tetragonal MoCo in P4/mmm was studied in optB88-vdW, where its volume equals 13 Å³/atom. cubic NbRh$_{7}$ in Fm$\bar{3}$m was studied in DFT-HSE06, where its lowest optical phonon at the zone centre (negative if imaginary) equals 110.3 cm⁻¹. Within DFT-r2SCAN, tetragonal BeCdSi$_{2}$As$_{4}$ in I$\bar{4}$ (-2.25% uniaxial strain along [001]) (remark: without LO-TO splitting) is found to have a highest zone-center phonon of 471 cm-1. LuAl in Pm-3m was studied in DFT-PBEsol, where its bulk modulus equals 73 GPa. Within rigid-ion Morse (force field), orthorhombic ZrGeO$_{4}$ in Cmmm (-0.8% biaxial strain in the (010) plane) is found to have a volume of 11 Å³/atom. In experiments on unstrained ZrGeO4 (I41/a), the volume is 10.41 Å³/atom (diffraction). Within DFT-PBEsol, rhombohedral La$_{2}$Se$_{3}$ in R$\bar{3}$c is found to have a bulk modulus of 51 GPa. tetragonal Hg$_{2}$SnSiP$_{4}$ in I$\bar{4}$ was studied in PBEsol+D3, where its hole mass (harmonic mean over directions) equals 0.169 m_e. Within DFT-PBEsol, rhombohedral CdSnSeTe in R3m is found to have a formation energy of -0.2 eV/atom.